{"compound": "orthorhombic MgFe2O4", "space_group": "Imma", "system": "on the r2SCAN+U structure", "method": "PBE0", "computed band gap [eV]": 3.49}
{"compound": "orthorhombic Ba5(BO3)3F", "space_group": "Pnma", "system": "on the r2SCAN structure", "method": "B3LYP", "computed band gap [eV]": 6.04, "measured": "optical gap = 5.3 eV (orthorhombic, Sr5(BO3)3F type, single crystal, 300 K, optical absorption)"}
{"compound": "Ba3P3O10Cl", "space_group": "Pca21", "system": "on the r2SCAN structure", "method": "PBE0", "computed band gap [eV]": 7.79}
{"compound": "monoclinic AlI3", "space_group": "P2_1/c", "method": "PBEsol", "computed band gap [eV]": 3.03}
{"compound": "monoclinic Rb3Ta2AsS11", "space_group": "Cc", "method": "HSEsol", "computed band gap [eV]": 2.76, "measured": "optical gap = 2.21 eV (powder, electronic absorption spectroscopy)"}
{"compound": "tetragonal Cd12Ge17B8O58", "space_group": "P-4", "system": "on the r2SCAN structure", "method": "PBE0", "computed band gap [eV]": 4.53, "measured": "Cd12Ge17B8O58 (phase not stated): band gap = 4.27 eV (powder)"}
{"compound": "orthorhombic CsDyZnTe3", "space_group": "Cmcm", "method": "r2SCAN0", "remark": "4f levels left out", "computed band gap [eV]": 3.04, "measured": "band gap = 2.12 eV (orthorhombic, approximate)"}
{"compound": "tetragonal Zn3P2", "system": "on the r2SCAN structure", "method": "G₀W₀@r2SCAN", "computed band gap [eV]": 1.21, "measured": "band gap = 1.5 eV (tetragonal, direct)"}
{"compound": "antifluorite K2Te", "system": "on the r2SCAN+rVV10 structure", "method": "PBEsol with ACBN0's U's", "computed band gap [eV]": 3.90}
{"compound": "scheelite-type CaMoO4", "space_group": "I4_1/a", "method": "PBE0", "computed band gap [eV]": 5.84, "measured": "band gap = 3.87 eV (powder, optical band gap)"}
{"compound": "coulsonite (FeV2O4)", "method": "revPBE", "computed band gap [eV]": 0.00}
{"compound": "M'-YTaO4", "space_group": "P2/c", "method": "r2SCAN+D3", "computed band gap [eV]": 4.59, "measured": "optical gap = 5.1 eV (at an unstated temperature, from absorption and luminescence, on a powder)"}
{"compound": "forsterite (Mg2SiO4)", "space_group": "Pnma", "system": "on the r2SCAN structure", "method": "QSGW", "computed band gap [eV]": 9.97, "measured": "band gap = 8.7 eV (forsterite, 300 K, normal-incidence specular reflectance)"}
{"compound": "triclinic Tl4Nb2S11", "space_group": "P-1", "system": "on the r2SCAN+rVV10 structure", "method": "G₀W₀@HSE06", "computed band gap [eV]": 2.25}
{"compound": "NdScO3", "space_group": "Pnma", "method": "vdW-DF2", "remark": "4f levels left out", "computed band gap [eV]": 4.20, "measured": "NdScO3 (Pnma): band gap = 5.52 eV (film, ellipsometry)"}
{"compound": "chalcopyrite AgAlSe2", "space_group": "I-42d", "method": "revTPSS", "computed band gap [eV]": 1.41, "measured": "band gap = 2.55 eV"}
{"compound": "cubic Ba2ZnWO6", "space_group": "Fm-3m", "method": "vdW-DF3-opt2", "computed band gap [eV]": 3.00}
{"compound": "Rb2Zn3(SeO3)4", "space_group": "P21/c", "system": "on the r2SCAN structure", "method": "HISS", "computed band gap [eV]": 6.32}
{"compound": "1T-HfTe2", "space_group": "P-3m1", "method": "r²SCAN", "computed band gap [eV]": 0.00}
{"compound": "cubic Dy2O3", "space_group": "Ia-3", "method": "revPBE", "remark": "4f levels left out", "computed band gap [eV]": 3.99, "measured": "band gap = 5.0 eV"}
{"compound": "zincochromite (ZnCr2O4)", "system": "on the r2SCAN+U structure", "method": "mBJ", "computed band gap [eV]": 4.07}
{"compound": "chalcopyrite AgInS2", "method": "r²SCAN", "computed band gap [eV]": 0.78, "measured": "band gap = 1.87 eV (tetragonal chalcopyrite)"}
{"compound": "tetragonal Eu2ZnGe2OS6", "space_group": "P-42_1m", "system": "on the r2SCAN structure", "method": "r2SCAN+U, with Eu²⁺ and U = 5 eV", "computed band gap [eV]": 1.98, "measured": "band gap = 2.35 eV (powder, diffuse reflectance)"}
{"compound": "PtS", "space_group": "P42/mmc", "system": "on the r2SCAN structure", "method": "PBE0", "computed band gap [eV]": 2.33, "measured": "optical gap = 0.8 eV (300 K, direct)"}
{"compound": "orthorhombic AgNbO3", "space_group": "Pbcm", "system": "on the r2SCAN structure", "method": "r2SCAN with its own U and V", "computed band gap [eV]": 2.92, "measured": "band gap = 2.8 eV (polycrystal, UV-vis absorption)"}
{"compound": "CsBi4Te6", "space_group": "C2/m", "method": "PBE", "computed band gap [eV]": 0.42, "measured": "band gap = 0.1 eV (powder, 295 K, infrared diffuse reflectance)"}
{"compound": "low-temperature GeS2", "space_group": "Fdd2", "method": "rev-vdW-DF2", "computed band gap [eV]": 2.16, "measured": "GeS2 (amorphous): optical gap = 3.15 eV"}
{"compound": "rock-salt SmTe", "space_group": "Fm-3m", "system": "4f electrons in the valence, on the r2SCAN+U structure", "method": "LC-ωPBE", "computed band gap [eV]": 5.38, "measured": "band gap = 0.65 eV"}
{"compound": "NaCl-type KI", "system": "on the r2SCAN+rVV10 structure", "method": "HLE17", "computed band gap [eV]": 5.50, "measured": "band gap = 6.0 eV (rocksalt)"}
{"compound": "orthorhombic Pb2(VO)3(SeO3)5", "space_group": "Pnma", "system": "on the r2SCAN+U structure", "method": "HSE06", "computed band gap [eV]": 3.91, "measured": "Pb2(VO)3(SeO3)5 (orthorhombic): band gap = 3.14 eV"}
{"compound": "delta-Er2S3", "system": "on the r2SCAN structure", "method": "B3LYP", "remark": "4f levels left out", "computed band gap [eV]": 2.77, "measured": "band gap = 2.58 eV (monoclinic, single crystal)"}
{"compound": "orthorhombic K3Cu3Th2S7", "space_group": "Cmcm", "system": "on the r2SCAN structure", "method": "mTASK", "computed band gap [eV]": 2.36, "measured": "optical gap = 2.49 eV (at an unstated temperature, by optical spectroscopy)"}